First-principles data

trigonal CuInP₂Se₆ (P3̄1c, no. 163), 2D slab, layer number N = 1 by PBE+D3(BJ) => E_vac − E_VBM 5.00 eV
Mg2PCl (P3m1), (11-20) surface, 5.9 Å film by HSE06@PBE => E_vac − E_VBM 5.42 eV
trigonal MgGeN₂ (P3m1, no. 156), (112̄0) face, thickness t = 6.4 Å by DFT-PBEsol => E_vac − E_VBM 5.10 eV
rhombohedral ordered In₀.₅Ga₀.₅Se (R3m, no. 160), 2D slab, N = 2 layers by HSE06@PBE (remark: doubtful) => E_vac − E_VBM 5.76 eV
rhombohedral In₂Ga₂AlAs₅ (R3m, no. 160), (112̄0) face, thickness t = 8.4 Å by DFT (LDA) => E_vac − E_VBM 5.20 eV
alpha-GeS, 2D slab, layer number N = 1 by revPBE => E_vac − E_VBM 4.82 eV; vs experiment: GeS (orthorhombic (GeS-type, Pnma)): ionisation energy = 5.7 eV (photoemission)
rocksalt CsCl (Fm3̄m, no. 225), (001) face, thickness t = 6.9 Å by DFT-PBE => E_vac − E_VBM 5.76 eV; vs experiment: CsCl (Pm-3m): ionisation energy = 7.71 eV (photoelectric threshold)
BiSbI6, sheet by DFT-HSE06 => E_vac − E_VBM 6.66 eV
wurtzite BeO (P63mc), (10-10) surface, 18.7 Å film by DFT-r2SCAN => E_vac − E_VBM 7.43 eV
AlN, 2D slab by HSE06+D3(BJ) => E_vac − E_VBM 6.13 eV
ordered Sn₀.₅Ge₀.₅Se₂, 2D slab by PBE+D3 => E_vac − E_VBM 5.81 eV
tetragonal ordered In₀.₇₅Ga₀.₂₅Te (I4̄2m, no. 121), (100) face, thickness t = 12.4 Å by DFT-PBEsol => E_vac − E_VBM 4.71 eV
orthorhombic Zn₃SO₂ (Cmc2₁, no. 36), (110) face, thickness t = 5.2 Å by PBE0@PBE => E_vac − E_VBM 7.81 eV
paraguanajuatite (Bi₂Se₃), 2D slab, layer number N = 1 by PBE+D3(BJ) => E_vac − E_VBM 5.91 eV
rhombohedral ordered GaP₀.₂As₀.₈ (R3m, no. 160), (112̄0) face, thickness t = 7.9 Å by revTPSS => E_vac − E_VBM 5.04 eV
zincblende SiC, (110) face, hydrogen-terminated film, 9.2 Å thick by DFT-PBE => E_vac − E_VBM 5.11 eV
CuCl, (110) thin film, thickness ≈ 9 Å, F substituted for the outermost Cl by MS2 => E_vac − E_VBM 4.75 eV
rhombohedral ordered In₀.₅Ga₀.₅S (R3m, no. 160), 2D slab, N = 3 layers by DFT-HSE06 (remark: doubtful) => E_vac − E_VBM 5.86 eV
rhombohedral ordered AlP₀.₇₅As₀.₂₅ (R3m, no. 160), (112̄0) face, thickness t = 5.9 Å by DFT-PBE => E_vac − E_VBM 5.49 eV
rhombohedral ordered Ga₀.₅Al₀.₅Sb (R3m, no. 160), (112̄0) face, thickness t = 13.2 Å by HSE06@PBE => E_vac − E_VBM 4.93 eV
trigonal K₂Pb₂PSb (P3m1, no. 156), (112̄0) face, thickness t = 6.7 Å by DFT-PBE => E_vac − E_VBM 3.45 eV
rhombohedral GeCrTe₃ (R3̄, no. 148), 2D slab, N = 2 layers by LDA+U => E_vac − E_VBM 5.12 eV
tetragonal LiBeAs (P4/nmm, no. 129), (100) face, thickness t = 11.2 Å by DFT-PBE => E_vac − E_VBM 4.12 eV
chalcopyrite AgInSe2 (I-42d), (110) surface, 6.4 Å film by DFT-PBEsol => E_vac − E_VBM 5.63 eV
orthorhombic PdS₂, 2D slab, N = 2 layers by DFT (LDA) => E_vac − E_VBM 5.42 eV
galena (PbS) (Fm3̄m, no. 225), (110) face, thickness t = 14.6 Å by DFT-HSE06 => E_vac − E_VBM 4.51 eV; vs experiment: PbS (Fm-3m): ionisation energy = 5 eV (photoemission threshold)
CrSiTe₃, 2D slab by DFT-HSE06 => E_vac − E_VBM 5.37 eV
rutile-type CrO₂, (001) face, thickness t = 7.3 Å by WC => E_vac − E_VBM 6.30 eV
rhombohedral InGaS₃ (R32, no. 155), (101̄0) face, thickness t = 7.3 Å by HSE06@PBE => E_vac − E_VBM 7.10 eV
α-SnS, (010) face, thickness t = 6.0 Å by DFT-PBE => E_vac − E_VBM 5.15 eV; vs experiment: SnS (Pnma): ionisation energy = 4.71 eV (single crystal, 300 K, XPS)
Al₅GaSe₃S₃, 2D slab by HSEsol (remark: doubtful) => E_vac − E_VBM 6.44 eV
orthorhombic NaLiO₈Cl₂ (Amm2, no. 38), (010) face, thickness t = 10.2 Å by DFT-PBE => E_vac − E_VBM 7.64 eV